We ran rev-vdW-DF2 on monoclinic Hf2 Se3 Te3 [No. 6] and found that its E_f is -0.9 eV per atom. When orthorhombic B4 Zr3 [No. 71] is calculated with DFT-PBEsol, the E_f is -0.9 eV per atom. We ran r2SCAN+rVV10 on tetragonal Cu1 Ti1 Zr1 [No. 129] and found that its E_f is -0.1 eV per atom. We ran DFT-r2SCAN on AlB2-type MgB2 [No. 191] and found that its E_f is -0.2 eV per atom. As measured, it has a formation enthalpy of -51.5 kJ/mol (calorimetry). When trigonal As1 Br6 La6 Sb2 [No. 162] is calculated with r2SCAN+D3(BJ), the E_f is -2.1 eV per atom. We ran rev-vdW-DF2 on monoclinic Cu3 Pd2 Y2 [No. 12] (remark: doubtful: it includes the strain energy of another functional's geometry) and found that its E_f is -0.5 eV per atom. We ran r2SCAN+D3(BJ) on a sheet of SbSe [C2/m] (1 layer) and found that its E_f is -0.1 eV per atom. We ran PET-OMAD-S (machine-learned potential) on tetragonal C1 Cd1 N2 [No. 122] and found that its E_f is 0.1 eV per atom. We ran DFT-r2SCAN on orthorhombic Mo2 Re1 Te8 V1 [No. 25] (remark: doubtful: it includes the strain energy of another functional's geometry) and found that its E_f is -0.2 eV per atom. When tetragonal Mo1 Ta2 W1 [No. 123] is calculated with DFT (LDA) (remark: doubtful: it includes the strain energy of another functional's geometry), the E_f is -0.1 eV per atom. We ran DFT-PBEsol on hexagonal C3 N4 Nb7 [No. 187] and found that its E_f is -0.9 eV per atom. When orthorhombic Ni5 Pt6 Si1 [No. 65] is calculated with DFT-PBEsol, the E_f is -0.2 eV per atom. When tetragonal Ag5 Bi1 Mg4 [No. 123] is calculated with DFT-PBEsol, the E_f is -0.2 eV per atom. We ran r2SCAN+SOC on orthorhombic Pt5 Ti1 [No. 65] and found that its E_f is -0.6 eV per atom. We ran DFT-PBEsol on trigonal Al2 Ge3 Nd2 Si1 [No. 156] and found that its E_f is -0.6 eV per atom. We ran DFT-r2SCAN on orthorhombic In1 Mn5 Ti3 [No. 44] (remark: doubtful: it includes the strain energy of another functional's geometry) and found that its E_f is 0.2 eV per atom. We ran r2SCAN+rVV10 on orthorhombic Ir1 P1 Te1 [No. 61] and found that its E_f is -0.6 eV per atom. We ran DFT (LDA) on Sn2TiO4 [P42/mbc] (remark: doubtful: it includes the strain energy of another functional's geometry) and found that its E_f is -2.4 eV per atom. We ran DFT-PBEsol on tetragonal Cs1 Cu1 F3 [No. 127] (remark: doubtful) and found that its E_f is -2.1 eV per atom. When monoclinic Ge1 Pt2 Se2 Sn1 [No. 4] is calculated with PET-OMat-S (machine-learned potential), the E_f is -0.5 eV per atom. We ran DFT-r2SCAN on tetragonal Rh1 V2 W1 [No. 123] and found that its E_f is -0.2 eV per atom. When tetragonal In2 N5 Sc2 Y1 [No. 139] is calculated with PET-OMAD-S (machine-learned potential), the E_f is -1.1 eV per atom. When tetragonal Al3 Ga2 N4 P1 [No. 119] is calculated with SevenNet-l3i5 (machine-learned potential) (remark: doubtful: it relaxed to a cell whose proportions differ from the given one's by over 8%), the E_f is -0.9 eV per atom. When monoclinic Bi1 Hg2 I3 Zn1 [No. 6] is calculated with rSCAN (remark: doubtful: it includes the strain energy of another functional's geometry), the E_f is -0.4 eV per atom. When rhombohedral Hf1 P2 Sr1 [No. 160] is calculated with DFT-HSE06 (remark: doubtful: it includes the strain energy of another functional's geometry), the E_f is -1.3 eV per atom. We ran DFT-PBEsol on orthorhombic Pt1 Rh2 [No. 62] and found that its E_f is 0.0 eV per atom. When rhombohedral Hg1 S1 Te4 Zn4 [No. 160] is calculated with PET-OMat-S (machine-learned potential), the E_f is -0.4 eV per atom. When Rh2Co5RuNi4 [Cm] is calculated with r2SCAN+rVV10 (remark: doubtful: it includes the strain energy of another functional's geometry), the E_f is 0.0 eV per atom. We ran TM on orthorhombic Ir2 Li3 Mg2 Zn1 [No. 21] and found that its E_f is -0.1 eV per atom. We ran SevenNet-l3i5 (machine-learned potential) on monoclinic Al5 Ga1 Mn4 [No. 12] and found that its E_f is -0.2 eV per atom. When monoclinic Cs2 Se2 Sn1 Te2 Zn1 [No. 5] is calculated with WC (remark: doubtful: it includes the strain energy of another functional's geometry), the E_f is -0.7 eV per atom. We ran optB86b-vdW on tetragonal Ir2 Mg1 Ta1 [No. 123] (remark: doubtful: it includes the strain energy of another functional's geometry) and found that its E_f is -0.6 eV per atom.